| crystal | space group | system | method | remark | result | observed |
|---|---|---|---|---|---|---|
| gray antimony (Sb) | - | 4 GPa | PBE | - | (V − V0)/V0 -8.923 % | - |
| TiHfPb2O6 | Fm-3m | - | SevenNet-l3i5 (machine-learned potential) | without LO-TO splitting | highest Γ-point phonon frequency 802 1/cm | - |
| Sn2BiNbO6 | P4/mmm | - | MACE-MPA-0 (machine-learned potential) | - | volume per atom 15.5 A^3/atom | - |
| Cu3Ni3Si2 | R-3m | - | PET-OMat-S (machine-learned potential) | - | volume per atom 11.3 A^3/atom | - |
| BiSbSe2Te | R3m | - | PBE+D3(BJ) | - | lattice parameter a 4.168 Å; cell parameter along the c axis 28.80 Å; D_calc 7.087 g cm⁻³; mean distance to the closest neighbouring atom 2.907 Å | a = 4.16, c = 29.41 Å (powder XRD of crushed crystals) |
| ZnCoO2 | R-3m | input structure in space group R-3m | PW91 | not the ground state | magnetization M 0.75 μB per atom | - |
| Bi2Te3 | R-3m | +1.5% equibiaxial strain in (0001) | PBE+D3(BJ) | - | theoretical Eg^dir 0.158 eV | unstrained Bi2Te3 (R-3m): smallest direct gap = 0.18 eV |
| Ti2NF2Cl | Pmmm | - | PBE | - | average DOS within approximately ±0.2 eV of the Fermi level 0.431 states/eV per atom | - |
| InBP2 | R3m | - | PET-OMat-S (machine-learned potential) | - | polycrystalline shear modulus in the Voigt-Reuss-Hill approximation 44.82 GPa; polycrystalline Young's modulus (Hill) 113.4 GPa; elastic constant C11 116.6 GPa; elastic constant C12 36.95 GPa; elastic constant C13 61.30 GPa; elastic constant C33 218.8 GPa | - |
| AlGaLu2O6 | P-6m2 | - | LDA | - | lattice parameter a 3.371 Å; cell parameter along the c axis 11.49 Å; D_calc 7.965 g cm⁻³; mean distance to the closest neighbouring atom 1.941 Å | - |
| NbNaO3 | R3m | +6.75% shear, axes [1-100] and [11-20] | LDA | doubtful: the cells may differ in a second way, such as a distortion that only some of them made, so their differences needn't come from the stated change | theoretical bandgap energy 1.99 eV | unstrained NbNaO3 (perovskite, Pbcm): band gap = 3.3 eV |
| As5P3O12 | P1 | - | LDA | - | effective mass of electrons 1.01 m0 | - |
| MoWSSe3 | P3m1 | -2.25% biaxial strain in (0001), no Poisson relaxation | PBE+D3(BJ) | - | mean distance to the closest neighbouring atom 2.475 Å; shortest W–neighbor distance in the first coordination shell 2.403 Å; maximum first-shell W–neighbour separation r_max 2.524 Å | - |
| Ni3LiF7 | C2/c | - | PBE+U | - | maximum atom-resolved spin moment 1.840 μ_B | - |
| InGa2AlO6 | Cm | -2% uniaxial strain along [001] | PBE | - | maximum first-shell Ga–neighbour separation r_max 1.900 Å; avg. transverse strain εT 0.657 % | - |
| Fe3MnB4 | Pm | -2% equibiaxial strain in (001) | PBEsol | - | theoretical bandgap energy 0.00 eV | - |